First-principles data

formula, symmetry, method, remark, result, experiment
Ti₂Os₃P₂ (titanium osmium phosphide), "R3m, #160", PBEsol+U, doubtful: the gap is so narrow that the bands may be crossed or inverted, computed E_gap 0.10 eV, -
CsNaSe (cesium sodium selenide), "P6̄m2, #187", PBEsol, -, cell volume per atom 34.9 Å3/atom, CsNaSe (P4/nmm): volume 33.56 Å³/atom (diffraction)
MgZn₂CdTe₂Se₂, "Pm, #6", PBEsol, doubtful, ε_∞ (isotropic average) 7.684; mean long-wavelength refractive index 2.772, -
BaAgCuAs2, I-4m2, r²SCAN+SOC, -, cell volume per atom 22.0 Å3/atom, -